In experiments on Ga2AlN3 (alloy, P63mc), the band gap is 4.09 eV (film, photoluminescence peak). GW (G₀W₀@HSE06) gives Ga2AlN3 [P3m1] a calculated band gap of 4.21 eV. HSE06 gives Na2MoOBr5 [I4mm] (remark: not the ground state) a heat of formation of -1.28 eV per atom. LDA gives HfSi2C3 [Imm2] (remark: doubtful: it includes the strain energy of another functional's geometry) a heat of formation of -0.07 eV per atom. r²SCAN predicts that MgZnO2 [P-3m1] (at 20 GPa) has a lattice constant a of 2.905 Å, a c-axis lattice parameter of 14.26 Å, a density of 5.814 g/cm3, a mean nearest-neighbor separation of 2.049 Å, a distance from oxygen to the closest atom in its first coordination shell of 2.028 Å and a longest O bond length in the first coordination shell of 2.080 Å.